We ran PBEsol+D3(BJ) on GaBNP (#187) and found that its volume is 14.3 Å³/atom.
When TaW (#67) is calculated with DFT (PBEsol), the volume is 16.6 Å³/atom.
When diamond-cubic germanium is calculated with rSCAN, the volume is 22.9 Å³/atom. In experiments on it, the volume is 22.63 Å³/atom (298 K, diffraction).
We ran r²SCAN+D3(BJ)-ATM on ordered Hf0.5Ti0.5O2 (#109) and found that its volume is 11.4 Å³/atom.
When In2BiTe3 (#164) is calculated with MACE-MPA-0 (machine-learned potential), the volume is 33.7 Å³/atom.
When InGaAsBi (R3m) is calculated with DFT (PBEsol), the volume is 29.8 Å³/atom.
When monoclinic InGaO3 (C2/m) is calculated with DFT (PBE), the volume is 12.9 Å³/atom. In the lab, InGaO3 (P63/mmc) shows a volume of 11.42 Å³/atom (diffraction).
We ran PET-OMAD-S+D3(BJ) (machine-learned potential) on dipotassium telluride (#225) and found that its volume is 41.2 Å³/atom. As measured, it has a volume of 45.15 Å³/atom (diffraction).
When YScF6 (Fm-3m) is calculated with DFT (PBEsol), the volume is 18.2 Å³/atom.
We ran DFT-LDA on V3Bi2 (#166) and found that its volume is 18.2 Å³/atom.
When BaCaPt3O8 (#160) is calculated with SevenNet-0 (machine-learned potential), the volume is 14.8 Å³/atom.
We ran PET-OMat-S (machine-learned potential) on Ti2WVO8 (#8) and found that its volume is 12.9 Å³/atom.